formula & symmetry & theory & mean atomic volume [Å3/atom] & experimental value \\
\hline
AuAg$_{3}$Pd$_{4}$Pt & Imm2 & PET-OMAD-S (machine-learned potential) & 15 & - \\
ordered CdSe$_{0.75}$S$_{0.25}$ & P$\bar{4}$3m & PBEsol & 27 & - \\
cotunnite PbCl2 & Pnma & r2SCAN & 27 & volume 25.91 Å³/atom (diffraction) \\
ordered HgS$_{0.6}$Se$_{0.4}$ & C2 & PBEsol & 27 & - \\
Se$_{5}$S$_{3}$ & P1 & rev-vdW-DF2 & 27 & - \\
MgScRhZn & F-43m & r2SCAN & 17 & - \\
MgHfCuZn & F-43m & PET-OMat-S (machine-learned potential) & 17 & - \\
Rh$_{2}$MgSi & Fm$\bar{3}$m & r2SCAN & 13 & - \\
ZnRu$_{4}$Ni$_{2}$Hf & Amm2 & MACE-MPA-0 (machine-learned potential) & 14 & - \\
MoHfN$_{2}$ & P$\bar{6}$m2 & PBEsol & 11 & - \\
Ga$_{2}$Al$_{6}$P$_{6}$BiSb & Cm & GFN1-xTB (tight binding) & 24 & - \\
RbICl & Cmcm & r2SCAN & 45 & - \\
MgBeZnTe3 & P3m1 & HSE06 & 28 & - \\
CuKH$_{2}$ & I$\bar{4}$2d & MACE-MPA-0 (machine-learned potential) & 14 & - \\
ZnCoIrY$_{2}$ & Imm2 & PET-OMat-S (machine-learned potential) & 19 & - \\
Al$_{3}$Ga$_{2}$As$_{3}$Sb$_{2}$ & I$\bar{4}$m2 & PET-OMat-S+D3(BJ) (machine-learned potential) & 25 & - \\